Simulation summary

## GaGe₂P [I-42d]
DFT-HSE06 results
calculated smallest direct gap: 1.210 eV
hole mass (harmonic mean over directions): 0.153 m_e

## In₇As₃Sb₄ [R3m]
DFT-r2SCAN results
lowest optical phonon at the zone centre (negative if imaginary): 21.89 cm⁻¹
mean lattice thermal conductivity at 300 K: 9.908 W/(m K)
lattice thermal conductivity across the c axis at 300 K: 10.56 W/(m K)
lattice thermal conductivity along the c axis at 300 K: 8.600 W/(m K)
mean lattice thermal conductivity at 300 K with a single isotope of each element: 9.941 W/(m K)

## Mo3SSe4Te [Cm]
rVV10 results
hole mass (harmonic mean over directions): 1.020 m_e
shear modulus (Hill average): 29.26 GPa
Young's modulus (Hill average): 72.78 GPa
Poisson's ratio (Hill average): 0.243

## tin disulfide (SnS₂) [Fd-3m], -2.4% uniaxial deformation along [001]
DFT-PBEsol results
remark: without LO-TO splitting
highest zone-center phonon: 318 cm-1
measured: unstrained SnS2 (P-3m1): highest zone-centre phonon 339 cm⁻¹ (single crystal, room-temperature far-infrared reflectivity)

## MgGeTe₂ [R-3m]
DFT-PBEsol results
elastic constant C33: 80.34 GPa
elastic constant C44: 36.98 GPa
Poisson's ratio (Hill average): 0.255
longitudinal speed of sound in a polycrystal: 4.096 km/s
transverse speed of sound in a polycrystal: 2.348 km/s
elastic Debye temperature: 262.0 K

## InSbO3 [R3m], at 1.5 GPa
r²SCAN+rVV10 results
calculated band gap: 3.80 eV

## Hf₃NbPd₈ intermetallic [C2/m], at the lattice parameters of NbV₃Pd₈
DFT-PBEsol results
lowest optical phonon at the zone centre (negative if imaginary): 101.7 cm⁻¹

## magnesium telluride (MgTe) [F-43m], +2.4% uniaxial deformation along [001]
DFT-r2SCAN results
remark: without LO-TO splitting
highest zone-center phonon: 240 cm-1
measured: unstrained MgTe (phase not stated): zone-centre TO phonon 235 cm⁻¹ (300 K, Raman spectroscopy)

## PtSe₆Br₂ [P-1]
optB88-vdW results
calculated band gap: 0.77 eV

## LaNiAl₂ intermetallic [Cmcm]
BEEF-vdW results
formation energy: -0.58 eV/atom

## Sc₂SnGeO₇ [Cm]
MACE-MPA-0 (machine-learned potential) results
bulk modulus: 117 GPa

## NaAg₂BiBrCl₅ [P1]
DFT-PBEsol results
bulk modulus: 29 GPa

## Rb2HgGeSe4 [I-42m]
DFT-r2SCAN results
volume: 30.2 Å³/atom

## RhClIBr [C2]
DFT (LDA) results
remark: doubtful: it includes the strain energy of another functional's geometry
formation energy: -0.75 eV/atom

## PbMg₃SeTe₃ [Pmm2]
DFT-HSE06 results
calculated smallest direct gap: 2.474 eV

## tungsten tantalum titanium carbide WTaTiC₃ [P-6]
DFT-r2SCAN results
lowest optical phonon at the zone centre (negative if imaginary): 73.75 cm⁻¹

## NiPdIn₄ intermetallic [P4/mmm]
DFT (LDA) results
remark: doubtful
density of states within about 0.4 eV of the Fermi level: 0.365 states/eV per atom

## scandium zinc indium oxide ScZn₃InO₆ [R3m]
r²SCAN+D3(BJ)-ATM results
formation energy: -2.10 eV/atom

## Al₃PAsSb [C222]
DFT-PBEsol results
remark: without LO-TO splitting
highest zone-center phonon: 397 cm-1

## magnesium zinc oxide Mg₂ZnO₃ [I4/mmm], +1.2% uniaxial deformation along [110]
evGW0@PBEsol results
calculated smallest direct gap: 5.614 eV

## Li2NaTaS4 [P-42m], +3% biaxial strain in the (001) plane
DFT-PBEsol results
energy relative to the unstrained cell: 4.859 meV/atom
mean in-plane stress, positive in tension: 0.784 GPa

## aluminum niobate (AlNbO₄) [I-4m2]
MS2 results
remark: doubtful: it includes the strain energy of another functional's geometry
formation energy: -2.81 eV/atom

## Ba₃OS₂ [P-3m1]
DFT-PBEsol results
remark: without LO-TO splitting
highest zone-center phonon: 294 cm-1

## Sr2AgMg [P4/mmm]
MS2 results
volume: 32.8 Å³/atom